hybrid DFT (HSE06) predicts that trigonal Sn7Ge3PbSi [No. 156] has a density of states within about 0.4 eV of the Fermi level of 0.049 states/eV per atom.

DFT (LDA) gives cubic Au (gold) [No. 229] a volume of 17 Å³ per atom. As measured, Au (Fm-3m) has a volume of 16.88 Å³/atom (293 K, diffraction).

hybrid DFT (HSE06) gives monoclinic YScAg4 [No. 12] a calculated band gap of 0.0 eV.

MACE-MPA-0 (machine-learned potential) predicts that Cr3Si-type Ta3Pt (remark: without LO-TO splitting) has a top optical phonon of 146 cm⁻¹.